Zr$_{3}$Se$_{2}$ [I4/mmm] by r2SCAN+rVV10 → shear modulus 52 GPa, Young modulus 125 GPa
β-K2SO4-type Rb$_{2}$MoO$_{4}$(001) by PBEsol (remark: perhaps lowered by a distortion) → γ$_{surf}$ 0.22 J m⁻²
MnTi3O6 [P1] by r2SCAN+U → theoretical density 4.51 g/cm³, ΔE vs. competing phases 15 meV/atom
MgC$_{2}$ [P4$_{2}$/mnm] by HSE06 → calculated direct gap E$_{g}$^dir 3.94 eV
TiZnGa$_{2}$(111) [P4/mmm] by r2SCAN → WF 4.56 eV
Rb$_{2}$GeBr$_{4}$(103) [Pnma] by r2SCAN → γ$_{surf}$ 0.13 J m⁻²
La$_{2}$ReO$_{4}$Cl$_{2}$ [Cmmm] by r2SCAN+rVV10 → formation energy from the elements -2.80 eV atom⁻¹
Hf3TaO6 [Cmm2] by r2SCAN → theoretical density 12.47 g/cm³, cohesive energy (E$_{coh}$) 7.46 eV atom⁻¹, total DOS at the Fermi energy 0.076 per eV per atom
tetragonal BaTiN2 [P4/nmm] by r2SCAN → calculated E$_{g}$ 1.00 eV
orthorhombic Li5BiMgSn5O16 [C2221] by r2SCAN → net magnetization 0.00 μB per atom
Li$_{2}$In [P6/mmm], compare: structure by PBEsol against the same structure → ΔE (PBEsol) with respect to the trial's reported lower-lying structure 21 meV/atom
Ac$_{6}$N$_{5}$F [C2/m] by PBEsol → formation energy from the elements -1.46 eV atom⁻¹
Bi$_{2}$B$_{3}$Br$_{3}$(100) [P1] by r2SCAN+rVV10 (remark: perhaps lowered by a distortion) → γ$_{surf}$ 0.19 J m⁻²
Cd$_{2}$Ta$_{2}$O$_{7}$ [Fd-3m] by HSE06 → volume 12.8 A^3/atom [experimental value: volume 12.71 Å³/atom (diffraction)]
Au2Ta12N11 [P63/mmc] by r2SCAN → γ (most stable face and termination, N-rich limit) 0.74 J m⁻², WF of the most easily formed facet in its most stable termination at the nitrogen-rich chemical potential limit 4.71 eV
Cs$_{12}$Ag$_{5}$BiCuV$_{5}$Te$_{24}$ [P1] by r2SCAN+rVV10 → volume 38.9 A^3/atom
Fe$_{2}$Co$_{3}$Ga(11-20) [P-3m1] by r2SCAN → γ$_{surf}$ 2.44 J m⁻²
LiNiAlBr$_{6}$ [P-1] by r2SCAN (remark: the magnetic order is undecided) → maximum local magnetic moment 1.58 μB, magnetic polarization J 0.09 T, energy advantage of parallel spin alignment over the best alternative arrangement -2 meV per magnetic atom
Ba3Sr4Ge13 [P3] by r2SCAN → calculated E$_{g}$ 0.00 eV
Y$_{5}$Ru$_{3}$ [I4/mcm] by r2SCAN → volume 23.6 A^3/atom
Cs$_{2}$CaSiO$_{4}$(012) [Pca2$_{1}$], alternative slab cut by r2SCAN (remark: perhaps lowered by a distortion) → γ$_{surf}$ 0.55 J m⁻²
Zn$_{5}$Ni$_{24}$FeO$_{30}$ [C2/m], element: Fe by PBEsol+U+V → average linear-response Hubbard U 6.75 eV, mean linear-response V (metal–ligand) 0.64 eV, d-projected weight at the valence-band maximum (VBM) within PBEsol+U+V 15 %
Li$_{4}$Ca$_{4}$Sb$_{3}$As [Pmn2$_{1}$] by r2SCAN+rVV10 → formation energy from the elements -1.13 eV atom⁻¹
PdIn3 [Pnma] by r2SCAN → volume 21.6 A^3/atom
Sr8HfIr4Ta3O24 [P-1], neutral O vacancy, O-rich by r2SCAN → formation energy 4.33 eV
Ca$_{3}$Mg$_{2}$Cu$_{2}$As$_{4}$ [P-3m1] by r2SCAN → calculated E$_{g}$ 0.57 eV
TiSi2 [Cmmm] by r2SCAN → K$_{0}$ 133 GPa [experimental value: TiSi2 (Fddd): bulk modulus 148.9 GPa (single crystal, Hill average of Nakamura's measured elastic constants)]
Sr$_{2}$InAlO$_{5}$(301) [Ima2] by r2SCAN → γ$_{surf}$ 1.31 J m⁻²
TiAs2O7 [P21/c], neutral O vacancy by r2SCAN → ΔM$_{tot}$ per vacancy 0.00 μB
Hf$_{2}$Zr$_{5}$B$_{4}$N$_{4}$ [R3m] by r2SCAN → formation energy from the elements -1.47 eV atom⁻¹
ZnBeS2 [Pmn21] by r2SCAN → formation energy from the elements -1.06 eV atom⁻¹
CaTbPd$_{2}$P$_{2}$(10-13) [P6$_{3}$/mmc] by r2SCAN → γ$_{surf}$ 1.19 J m⁻²